| formula | space group | case | method | result | observed |
|---|---|---|---|---|---|
| Fe3In4 | C2/m | at 16 GPa | PBEsol | density of states within about 0.4 eV of the Fermi level 0.805 states/eV per atom; largest spin moment on one atom 1.745 μB | - |
| ilmenite-type MgGeO3 | R-3 | -0.5% uniaxial strain along [1-100] | PBEsol | volume 9.8 Å³/atom | unstrained MgGeO3 (R-3): volume 9.67 Å³/atom (diffraction) |
| C6H2B2Cl2S4 | P-1 | at 2 GPa | GW (G₀W₀@r2SCAN) | calculated smallest direct gap 4.600 eV | - |
| SiCl4 (silicon(IV) chloride) | I-43m | at 2 GPa | rVV10 | calculated band gap 5.06 eV | - |